Computed values

Compound  Symmetry  Theory  Result  expt.
alpha-Sm  #166  AM05  lattice parameter along the a axis 3.595 Å; lattice parameter c 25.940 Å  a = 3.629, c = 26.207 Å (α, 298 K)
ZrB12  Fm-3m  r2SCANh  lattice parameter along the a axis 7.382 Å  a = 7.408 Å (cubic)
Rh2Si  #62  r²SCAN  lattice parameter along the a axis 5.464 Å; b-axis lattice constant 3.923 Å; lattice parameter c 7.359 Å  a = 5.41, b = 3.93, c = 7.38 Å (X-ray diffraction, on the paper's own axes)
hexagonal close-packed Lu  -  r2SCAN+rVV10  lattice parameter along the a axis 3.456 Å; lattice parameter c 5.568 Å  a = 3.503, c = 5.551 Å (hcp)